Computed values

Within HSE06 hybrid DFT, Li₂Fe₂Ru₂O₉ (No. 60) is found to have a computed least direct gap of 2.23 eV.

Within r2SCAN meta-GGA, Zr₂W₃B₃ (No. 11) is found to have a volume of 13.1 Å³ per atom.

Ba₄Mo₂ReO₁₂ (No. 166) (transition: Néel) was studied in HSE06 fit to orders, where its Curie-Weiss temperature by the fit to orders in HSE06 equals -464 K.

Within HSE06 hybrid DFT, NaBaTaReO₆ (No. 131) is found to have a largest atomic moment of 1.28 μB, a magnetisation of 0.00 T and a lead of parallel spins over the best other order of -404 meV per magnetic atom.

Al₂SiO₅ (No. 55) was studied in r2SCAN meta-GGA, where its volume equals 9.3 Å³ per atom. In experiments on Al2SiO5 (P-1), the volume is 9.17 Å³/atom (diffraction).

Co₂Fe₆VO₈(PO₄)₃ (No. 5) was studied in r2SCAN+U, where its largest altermagnetic splitting equals 0.41 eV, its mean altermagnetic splitting equals 0.155 eV and its lead of the best altermagnetic order over the best other equals 13.6 meV per magnetic atom.

Within r2SCAN meta-GGA, TiIn₂Sn (No. 51) is found to have a density of 7.20 g/cm³, an energy above competing phases of 30 meV/atom, a cohesive energy of 3.37 eV/atom and a states at Fermi level of 0.38 per eV per atom.

MgB2C6 (P21/c) was studied in r2SCAN, harmonic, where its lowest optical phonon at Γ (negative if imaginary) by r2SCAN equals 79 cm⁻¹, its highest phonon at Γ without the LO shift by r2SCAN equals 1415 cm⁻¹, its lowest phonon among the waves that double the cell (negative if imaginary) by r2SCAN equals 51 cm⁻¹, its most imaginary phonon (negative, or 0 if there is none) by r2SCAN equals 0 cm⁻¹, its top of the phonon spectrum by r2SCAN equals 1471 cm⁻¹ and its mean phonon frequency by r2SCAN equals 780 cm⁻¹.